Simulation summary

compound, symmetry, case, method, result, measured
RbGaCr2O8, C2/m, -, HSE06 hybrid DFT, calculated widest gap near the Fermi level 3.764 eV; calculated gap between filled and empty levels 3.764 eV, -
BaSnNb2O8, P-1, "neutral Nb vacancy, 36-atom cell", RS-DDH, calculated widest gap near the Fermi level 3.712 eV; calculated gap between filled and empty levels 3.712 eV; net spin moment of the cell 1 μB; largest spin moment on one atom 0.326 μB, -
cubic BaSnO3, -, "S_O, S doping level: 4.17%", DFT (PBEsol), calculated widest gap near the Fermi level 0.259 eV; calculated gap between filled and empty levels 0.259 eV, "undoped BaSnO3 (cubic perovskite, Pm-3m): band gap = 2.95 eV (single crystal, optical transmission)"
Hf2Se3Te, Pm, "neutral O_i, 24 atoms per supercell", HSE06+D3(BJ), calculated widest gap near the Fermi level 0.987 eV; calculated gap between filled and empty levels 0.987 eV, -